Computed values

## Co1 Ir3 Sb4 Ti4 [P$\bar{4}$3m]
PBEsol results
volume: 18 A^3/atom

## Ge5 Si1 Sn4 [Imm2]
LDA results
volume: 26 A^3/atom

## orthorhombic La$_{2}$Ti$_{2}$O$_{7}$ [Cmc2$_{1}$]
rev-vdW-DF2 results
volume: 13 A^3/atom
expt.: La2Ti2O7 (P21): volume 12.65 Å³/atom (diffraction)

## F1 H2 Sc1 [P4/mmm]
r2SCAN results
volume: 15 A^3/atom